Computed values

Q: What does vdW-DF2 give for lithium tantalum cobalt oxide (Li₄TaCo₃O₈) (space group #166)?
A: The volume per atom is 10.0 Å^3/atom.

Task: estimate the DFT (PBEsol) result for Zn₄Mg₃S₃Se₄ (space group #44) (-3% biaxial strain in the (001) plane).
Answer: mh* (harmonic average over directions) 0.437 m_e, total energy per atom referenced to zero strain 9.290 meV per atom and mean in-plane normal stress in the tension-positive convention -2.215 GPa

Q: What does HSE06@PBE give for cubic zirconia?
A: The computed Eg is 5.44 eV.
In experiments on it, the band gap is 5.8 eV (cubic fluorite, indirect).

Task: estimate the DFT (PBE) result for a nanosheet of zirconium ditelluride.
Answer: nearest-neighbor distance averaged over all atoms 2.917 Å, thickness excluding van der Waals radii 3.610 Å, a-axis length 3.969 Å and mean Zr-site bond distance (CN = 6) 2.917 Å

Task: estimate the PET-OMAD-S (machine-learned potential) result for HfSn3Se8 (space group Pm-3m).
Answer: lowest zone-center optical phonon frequency (negative if imaginary) -109.8 cm^-1

Q: What does DFT (PBE) give for TiWO5 (space group I4mm) (on the lattice of SnWO5) (remark: doubtful)?
A: The mh* (harmonic average over directions) is 1.590 m_e.

Task: estimate the HSE06@PBE result for Zn₂SSe (space group #8) (-0.5% biaxial strain in the (100) plane).
Answer: computed smallest valence-to-conduction band gap at the same k-point 2.779 eV

Task: estimate the SevenNet-0+D3(BJ) (machine-learned potential) result for ScSbSe₂Te (space group #160).
Answer: compression modulus 42 GPa

Task: estimate the DFT (PBEsol) result for δ-molybdenum mononitride (space group #186) (-1% uniaxial strain along [0001]).
Answer: volume per atom 9.8 Å^3/atom
As measured, unstrained MoN (P63mc) has a volume of 10.01 Å³/atom (diffraction).

Q: What does GFN1-xTB (tight binding) give for GeSi3 (space group Imm2) (+1.5% biaxial strain in the (010) plane, other dimensions held)?
A: The total energy per atom referenced to zero strain is 5.898 meV per atom and the mean in-plane normal stress in the tension-positive convention is 2.671 GPa.

Q: What does DFT (PBEsol) give for aluminum gallium oxide (Al₃GaO₆) (space group #148) (R-3 order with 50% unlike pairs)?
A: The energy relative to the R3 ordering is 3.244 meV per atom.

Task: estimate the DFT-LDA result for cadmium mercury fluoride (Cd₂HgF₆) (space group #71) (-2% biaxial strain in the (100) plane).
Answer: volume per atom 12.7 Å^3/atom

Q: What does r2SCAN meta-GGA give for intermetallic CaPt₂ (space group #227) (on the lattice of CaAl2)?
A: The computed Eg is 0.00 eV.

Task: estimate the r2SCAN meta-GGA result for silver arsenide (space group #25) (-2% biaxial strain in the (001) plane).
Answer: largest As–ligand distance in the first coordination shell 3.061 Å and relative change in the (001) interplanar spacing 2.996 %

Task: estimate the DFT (PBE) result for intermetallic NiCuAl₃ (space group #156).
Answer: D(E) averaged from about 0.2 eV below to about 0.2 eV above EF 0.203 states/eV per atom

Task: estimate the SevenNet-l3i5 (machine-learned potential) result for SrTi2ZrO6 (space group P4/mmm) (remark: without LO-TO splitting).
Answer: highest optical phonon frequency at Γ 780 cm^-1